Computed values

According to GGA-PBEsol, a neutral vacancy on the Al sublattice (site 3 of 4) in GaAl4B3N8 (#8) (calculated in a cell of 48 atoms) (remark: doubtful: the cell isn't fully relaxed) has a net spin magnetic moment per cell of 2.987 Bohr magnetons and a maximum atom-resolved spin moment of 0.455 Bohr magnetons.
According to HSE, the (100) surface of Li2InSbSe4 (I-4m2) (8.4 Å film) (remark: doubtful: this k-mesh is coarse for a metal) has an EA of 4.46 eV.
At the N12 level, Ga6Al9As2P10Sb3 (#1) (long dopant–dopant distance) (remark: doubtful: the reference from which the result counts may be unsound) shows a binding energy Eb of the defect pair (negative for attraction) of 0.037 eV.
At the optB88-vdW level, a neutral vacancy on the Sn sublattice (5-fold site) in lead cadmium tin sulfide Pb2CdSn3S6 (#2) (36 atoms per supercell, pure elements as reference) (remark: doubtful: it includes the strain energy of another functional's geometry) shows a formation energy E_f of 1.70 eV.
In the lab, Ba5Al5Sn (P-6m2) shows a = 6.051, c = 11.09 Å (diffraction). According to r²SCAN, the Ba-Al-Sn compound Ba5Al5Sn (#187) has a unit-cell edge length a of 6.064 Å and a length of lattice vector c of 11.25 Å.
According to r²SCAN, In on the Mo site (site 2 of 2) in Mo2Si5C7 (#160) (doped with 25% indium) has a DOS within ~0.4 eV of EF of 0.209 states/eV per atom.
According to r2SCAN+rVV10, Si on the Ga site (7-fold site) in Ca-Ni-Ga compound Ca3Ni3Ga8 (#2) (on 1 of 16 sublattice sites) has a substitution energy E_sub of 0.15 eV.
At the r²SCAN level, a neutral Pd vacancy in Ti5Ru4Pd (P4/mmm) (40-atom cell) shows a greatest distance moved by any host atom of 0.086 Å.
At the optPBE-vdW level, a neutral vacancy on the Mg sublattice (site 1 of 2) in magnesium tin zinc oxide Mg2Sn3ZnO6 (#6) (24 atoms per supercell, pure elements as reference) (remark: doubtful) shows a formation energy E_f of 6.04 eV.
According to PET-MAD-S 1.6 (machine-learned potential), the Pt-Pd-Zn compound Pt4PdZn5 (#123) has a lowest q = 0 optical phonon frequency ν_opt (minus sign if imaginary) of 45.52 cm^-1.
According to HSE, Se substituting for P (site 2 of 3) in La2Pd3AuP4 (C222) (1 in 12) (remark: doubtful: it includes the strain energy of another functional's geometry) has a substitution energy E_sub of 0.49 eV.
According to r2SCAN+D3(BJ), the scandium indium nitride Sc2InN3 (#15) has a theoretical widest gap in the density of states around EF of 1.759 eV and a theoretical HOMO-LUMO energy gap ΔEHL of 1.759 eV.
According to GGA-PBEsol, the (100) surface of yttrium platinum sulfide Y5PtS4 (#139) (d_slab = 3.9 Å) has a surface energy γ of 1.24 J m⁻².
According to MS1, Zr6AlGa2N3 (C2/m) has a V/N of 16.2 Å³/atom.
At the HSE level, the (001) surface of Zr8CN2 (#12) (d_slab = 14.6 Å) shows a work function φ of 4.13 eV.
According to LDA, the (101) surface of NiAu4Ag (P4/mmm) (11.1 Å film) has a work function φ of 5.11 eV.